DFT results

* SnPtS₄ in C2/m, two-dimensional (2D) nanosheet, number of layers: 2: DFT-PBEsol calculated energy band gap 1.02 eV
* GaSb, (10-10) film, about 8 Å thick: PBE0@PBE calculated energy band gap 1.74 eV
* CdHgZn₂P₂Br₂ in Pmm2: DFT-PBEsol calculated energy band gap 1.22 eV
* ScAgBr₄ in P2/m, two-dimensional (2D) nanosheet, 1-layer: DFT (LDA) calculated energy band gap 1.23 eV
* CaMgS₂ in R-3m, (11-20)-oriented surface, thickness t = 5.7 Å: DFT-PBEsol calculated energy band gap 1.48 eV
* B2 ScAg in Pm-3m, (110) surface, 9.7 Å film: r2SCAN+rVV10 calculated energy band gap 0.00 eV
* AgBiOCl₂ in Cmcm: HSE06@PBE calculated energy band gap 2.69 eV
* HgZnF₄, (100) thin film, approximately 10 Å in thickness, {110}-oriented with respect to the parent tetragonal axes: WC calculated energy band gap 1.79 eV
* RhPt in R-3m, (10-10) surface, 3.9 Å film: DFT-PBE calculated energy band gap 0.00 eV
* Co2Pd in P-3m1, (11-20) surface, 5.3 Å film: DFT-PBE calculated energy band gap 0.00 eV
* wurtzite CdO in P63mc, (11-20) surface, 5.5 Å film: HSE03 calculated energy band gap 1.85 eV [expt.: bulk CdO (Fm-3m): optical gap = 2.3 eV]
* WSSe in P3m1: HSE03 calculated energy band gap 0.92 eV [expt.: WSSe (P3m1): optical gap = 1.89 eV (film, 1 layer, 4 K, reflectance contrast and photoluminescence)]
* BiSbSeTe₂ in P2₁/m, two-dimensional (2D) nanosheet, 1-layer: DFT-HSE06 calculated energy band gap 1.19 eV
* NbOI2 in C2, sheet, 3 layers: DFT (LDA) (remark: doubtful) calculated energy band gap 0.52 eV [expt.: NbOI2 (C2): optical gap = 1.74 eV (nanostructure, 100 nm, optical absorption)]
* HfZrO4 in P21/c: HSE06@PBE calculated energy band gap 5.59 eV
* InBPSb in P3m1, (11-20)-oriented surface, thickness t = 7.9 Å: HSE06@PBE calculated energy band gap 1.33 eV
* Cs₂LiAgCl₄ in P4mm: DFT-HSE06 calculated energy band gap 4.03 eV
* Sn₃GeS₄Se₄ in P3m1: HSE06@PBE calculated energy band gap 1.12 eV
* SrBi₃ in Pm-3m, (111)-oriented surface, thickness t = 11.5 Å: vdW-DF-cx calculated energy band gap 0.00 eV [expt.: bulk SrBi3 (L1_2, Pm-3m): band gap = 0 eV (a metal, no gap)]
* La2S3 in Pnma, (010) surface, 8.2 Å film: DFT (LDA) calculated energy band gap 1.55 eV [expt.: bulk La2S3 (phase not stated): band gap = 2.77 eV]
* Pt2GeSi in Pm: DFT-r2SCAN calculated energy band gap 0.00 eV
* SiGe in Imm2, (100) surface, 5.9 Å film, hydrogen-capped: HSE06@PBE calculated energy band gap 2.19 eV [expt.: Si0.5Ge0.5 (alloy, amorphous): optical gap = 1.45 eV (film, hydrogenated a-Si,Ge:H, about 50 at.% Ge, glow discharge, Tauc plot)]
* SnGeSb2Te5 in Cm, (010) surface, 6.2 Å film: DFT-HSE06 calculated energy band gap 1.06 eV
* KCl, (001)-oriented surface, thickness t = 15.6 Å: DFT-r2SCAN calculated energy band gap 5.83 eV [expt.: bulk KCl (rocksalt, Fm-3m): band gap = 8.4 eV]
* 1T-SnSe₂, two-dimensional (2D) nanosheet, number of layers: 3: DFT (LDA) calculated energy band gap 0.54 eV [expt.: SnSe2 (P-3m1): band gap = 1.0 eV (n-type)]
* ZrTiO₄ in P2₁2₁2, (010)-oriented surface, thickness t = 10.3 Å: DFT-PBE calculated energy band gap 2.90 eV [expt.: bulk ZrTiO4 (alloy, Pbcn): band gap = 3.65 eV (diffuse reflectance at room temperature)]
* GeSi₂N₄ in P2₁/m, (010)-oriented surface, thickness t = 4.4 Å: DFT-PBEsol calculated energy band gap 0.66 eV
* ScGaAlInO₆ in R3: BLYP calculated energy band gap 3.57 eV
* Co2Cu3 in Immm, (001) surface, 6.1 Å film: DFT-PBEsol calculated energy band gap 0.00 eV
* IrPdGe in P4/nmm, (100)-oriented surface, thickness t = 5.8 Å: DFT-PBE calculated energy band gap 0.00 eV
* FePSe₃ in R-3, two-dimensional (2D) nanosheet, number of layers: 3: DFT (LDA) (remark: doubtful) calculated energy band gap 0.00 eV [expt.: bulk FePSe3 (rhombohedral, R-3): optical gap = 1.3 eV]
* SrH₄O₃ in Pmc2₁, two-dimensional (2D) nanosheet, number of layers: 2: PBE+D3(BJ) calculated energy band gap 4.09 eV